First-principles data

compound & functional & shear modulus of a randomly oriented polycrystal [GPa] & aggregate Young's modulus [GPa] & Poisson's ratio (polycrystalline average) & elastic stiffness constant C$_{11}$ [GPa] & elastic stiffness constant C$_{12}$ [GPa] & elastic stiffness constant C$_{13}$ [GPa] & expt. \\
\hline
rhombohedral germanium(II) telluride & revTPSS & 29.8 & 70.5 & 0.184 & 95.8 & 16.2 & 21.7 & shear modulus = 23.4 GPa (ultrasonic pulse-echo time of flight), Young's modulus = 50.9 GPa (resonant ultrasound spectroscopy at room temperature), Poisson's ratio = 0.27 (resonant ultrasound spectroscopy at room temperature) \\